Simulation summary

Experimentally, unstrained ZrO2 (phase not stated) has a band gap of 5.8 eV (indirect). ferroelectric orthorhombic ZrO$_{2}$ ((010) biaxial strain, ε = -0.5%) was studied in PBEsol, where its calculated band gap equals 3.87 eV.

Within revTPSS, Mo$_{3}$S$_{4}$SeTe in Cm (under 4 GPa pressure) is found to have a calculated smallest direct gap of 1.262 eV.

Within BEEF-vdW, MnNaSe$_{2}$ in I$\bar{4}$m2 is found to have a magnetic moment of 1.00 μB/atom.

Ga$_{2}$AgLiTe$_{4}$ in I$\bar{4}$2m was studied in PET-OMAD-S+D3(BJ) (machine-learned potential), where its lowest optical phonon at the zone centre (negative if imaginary) equals 42.32 cm⁻¹.

Cu3C in P6322 was studied in vdW-DF-C09, where its lowest optical phonon at the zone centre (negative if imaginary) equals 85.82 cm⁻¹.

Within HSE06, Cd$_{6}$SeS$_{3}$Te$_{2}$ in C2 is found to have a volume of 29.1 Å³/atom.

Within r2SCAN+D3(BJ), YFBr$_{2}$ in P6$_{3}$/mmc is found to have a formation energy of -3.09 eV/atom.

ZnCuIr$_{2}$ in P4mm (+1.5% [100] uniaxial strain, lateral dimensions fixed) was studied in r²SCAN, where its density of states within about 0.2 eV of the Fermi level equals 0.715 states/eV per atom, its mean Fermi velocity equals 3.629 10⁵ m/s, its energy relative to the unstrained cell equals 3.855 meV/atom and its uniaxial stress, positive in tension equals 5.797 GPa.

Within PBEsol, Cu$_{3}$KO$_{2}$ in P2 is found to have a calculated band gap of 1.02 eV.

Ge3SiO8 in P2/m was studied in r²SCAN, where its volume equals 8.9 Å³/atom.

Experimentally, unstrained SiO2 (P42/mnm) has a highest zone-centre phonon of 966.2 cm⁻¹ (Raman). Within PBEsol, SiO$_{2}$ in P6$_{3}$22 (+2.25% [11$\bar{2}$0]/[1$\bar{1}$00] shear strain) (remark: without LO-TO splitting) is found to have a highest zone-center phonon of 1242 cm-1.

SnBi$_{2}$PbO$_{6}$ in R3 was studied in AM05, where its calculated smallest direct gap equals 2.540 eV.

Au$_{2}$PtPdCa$_{4}$P$_{4}$ in Imm2 was studied in PET-OMat-S (machine-learned potential), where its bulk modulus equals 76 GPa.

inverse spinel Cd2SnO4 in Imma was studied in PET-OMAD-S (machine-learned potential), where its mean lattice thermal conductivity at 300 K equals 7.289 W/(m K) and its mean lattice thermal conductivity at 300 K with a single isotope of each element equals 7.401 W/(m K).

ZnLa$_{2}$Ca in P4/mmm was studied in HSE06, where its density of states within about 0.4 eV of the Fermi level equals 0.789 states/eV per atom.

WPd3 in I4/mmm (at 5 GPa) was studied in EAM (force field), where its lowest optical phonon at the zone centre (negative if imaginary) equals 121.4 cm⁻¹.

Within PET-OMat-S (machine-learned potential), Li$_{2}$CsP in Pmmn (remark: without LO-TO splitting) is found to have a highest zone-center phonon of 452 cm-1.

Within r2SCAN+rVV10, MoSnS$_{2}$Se$_{2}$ in P$\bar{6}$m2 (remark: without LO-TO splitting) is found to have a highest zone-center phonon of 374 cm-1.

Within PBEsol, ScAgZn2 in Fm-3m is found to have a lowest optical phonon at the zone centre (negative if imaginary) of 136.1 cm⁻¹.

4H-ZnS in P63mc (-1% uniaxial strain along [0001]) was studied in HSE06, where its mean transverse strain equals 0.296 %.

Within PBE0, AgCuIn2Te4 in I-4 (at 4 GPa) is found to have a volume of 29.9 Å³/atom.

Within TM, HfNbPd4 in Pmmm (remark: doubtful: it includes the strain energy of another functional's geometry) is found to have a formation energy of -0.57 eV/atom.

Within EAM (force field), Pt$_{2}$Fe in Immm (remark: doubtful: it relaxed to a cell whose proportions differ from the given one's by over 8%; without LO-TO splitting) is found to have a highest zone-center phonon of 207 cm-1.

Within PBEsol, InTi$_{2}$ in P6$_{3}$/mmc is found to have a volume of 17.9 Å³/atom.

Ag$_{2}$SbAlSe$_{4}$ in I$\bar{4}$ was studied in r2SCAN+D3(BJ)-ATM, where its electron effective mass equals 0.71 m_e.

Tl$_{2}$Al$_{2}$TeSe$_{3}$ in P3m1 was studied in HSEsol (remark: without LO-TO splitting), where its highest zone-center phonon equals 361 cm-1.

Sc3Rh2Pt in P4/mmm was studied in PBEsol+DMFT, where its largest lasting moment of a d shell in the paramagnet equals 0.063 μB, its largest instantaneous moment of a d shell equals 1.177 μB and its mass enhancement of the quasiparticles equals 1.042.

GaPd$_{2}$Mg in Cmcm was studied in HSEsol, where its calculated band gap equals 0.00 eV.

Within DD-r2SCANH, FrCdCl3 in P63/mmc is found to have a calculated band gap of 6.88 eV.

Within LDA, AlGa$_{3}$As$_{2}$Sb$_{2}$ in Pmm2 ((100) biaxial strain, ε = -0.8%) is found to have a calculated smallest direct gap of 0.161 eV.

ZrCdNa$_{2}$O$_{4}$ in I$\bar{4}$ was studied in r²SCAN, where its calculated band gap equals 3.08 eV.

Ir$_{6}$TiZr in P4/mmm was studied in WC, where its density of states within about 0.2 eV of the Fermi level equals 0.726 states/eV per atom.